Calculated properties

When CaInAlF6 (P312, #149) is calculated with r2SCAN, the mh* (harmonic average over directions) is 1.759 m_0, the VRH shear modulus G is 9.05 GPa, the polycrystalline Young's modulus (Hill) is 25.09 GPa, the stiffness matrix element C11 is 73.96 GPa and the stiffness matrix element C12 is 58.35 GPa.
We ran HSE06 on Al5PAs3Sb (Imm2, #44) (in the Ga5PAs3Sb lattice) (remark: doubtful) and found that its mh* (harmonic average over directions) is 0.291 m_0.
We ran r2SCAN+SOC on CsHI2 (I4/mcm, #140) and found that its mh* (harmonic average over directions) is 0.813 m_0.
When brookite titania ((001)-plane biaxial strain: -1.5%) is calculated with GFN1-xTB (tight binding), the mh* (harmonic average over directions) is 3.236 m_0, the strain energy is 3.786 meV atom⁻¹ and the half-trace of the in-plane stress tensor (compression negative) is -4.272 GPa. Measurements on unstrained TiO2 (anatase, I41/amd) find a hole mass of 0.8 m_e (298 K).
When CsMg4SbP2 (P4/mmm, #123) is calculated with mBEEF, the mh* (harmonic average over directions) is 0.547 m_0.
When C12H10Cl2HgN2O4 (P-1) (at 0.5 GPa) is calculated with HSE12 (remark: doubtful), the mh* (harmonic average over directions) is 1.726 m_0.
When C6H12N2S4Sn (C2/c, #15) is calculated with PBEsol (remark: doubtful), the mh* (harmonic average over directions) is 4.246 m_0.
We ran HSE03+SOC on C8H9IN2O3 (P-1, #2) (remark: doubtful) and found that its mh* (harmonic average over directions) is 4.101 m_0.
We ran PBEsol on Ag2SiO3 (P212121) (+1.5% biaxial strain in the (001) plane) and found that its mh* (harmonic average over directions) is 1.577 m_0, its strain energy is 1.106 meV atom⁻¹ and its half-trace of the in-plane stress tensor (compression negative) is 0.983 GPa.
When Cd3HgSeS3 (P1) is calculated with r2SCAN, the mh* (harmonic average over directions) is 0.247 m_0 and the ΔE relative to the Amm2 configuration is 2.169 meV atom⁻¹.
We ran r2SCAN+D3(BJ)-ATM on carbon dioxide (Pbcn, #60) and found that its mh* (harmonic average over directions) is 3.185 m_0.
We ran HLE17 on 2H-ScCuO2 (P63/mmc) (+1.5% uniaxial strain along [0001]) (remark: doubtful) and found that its mh* (harmonic average over directions) is 6.963 m_0.
We ran r2SCAN+rVV10 on Ge2CdBr6 (P-31m) and found that its mh* (harmonic average over directions) is 1.283 m_0.
We ran rev-vdW-DF2 on zirconium trisulfide (P21/m, #11) (-2.25% axial strain along [001] at fixed cross-section) and found that its mh* (harmonic average over directions) is 0.662 m_0, its strain energy is 2.111 meV atom⁻¹ and its applied uniaxial stress (σ > 0 for tension) is -1.363 GPa. Experimentally, unstrained ZrS3 (P21/m) has a hole mass of 0.49 m_e (along a, nano-ARPES).
When strontium zirconium selenide (Pnma, #62) (-1% uniaxial strain parallel to [001]) is calculated with r2SCAN, the mh* (harmonic average over directions) is 0.383 m_0, the strain energy is 0.508 meV atom⁻¹ and the applied uniaxial stress (σ > 0 for tension) is -0.609 GPa.
We ran EV93 on Mg2AgAlSe4 (I-42m, #121) (remark: doubtful) and found that its mh* (harmonic average over directions) is 1.930 m_0.